DFT results

Si4C3Ge (space group P-43m), -1.5% biaxial strain in the (001) plane by PBEsol => volume 12 Å³ per atom
InSbTe2 (space group C2/m, No. 12) by HSEsol => volume 31 Å³ per atom
Zr2Ti2CN (space group Cmmm) by OFR2 => volume 14 Å³ per atom
Cs2SeF2Cl4 (space group I4/mmm, No. 139) by PET-MAD-S 1.6 (machine-learned potential) => volume 29 Å³ per atom
TaMo8 (space group I4/mmm, No. 139), at a pressure of 4.5 GPa by PBEsol => volume 15 Å³ per atom
CdB2SiO6 (space group R-3, No. 148) by revPBE0 => volume 9 Å³ per atom
ScSbSe (space group P4/nmm, No. 129), +1.5% strain applied along the [001] axis by r²SCAN => volume 25 Å³ per atom
Y2C electride by HISS => volume 23 Å³ per atom [experiment: volume = 22.71 Å³/atom (diffraction)]
MoFe2ScN (space group P4/mmm, No. 123) by PBEsol (remark: not the ground state) => volume 12 Å³ per atom
Be4Te3O (space group P-43m, No. 215) by r²SCAN => volume 18 Å³ per atom
VNi2Al (space group Fm-3m, No. 225) by HSE06 => volume 12 Å³ per atom
TaHfMo2P4 (space group Amm2) by BEEF-vdW => volume 16 Å³ per atom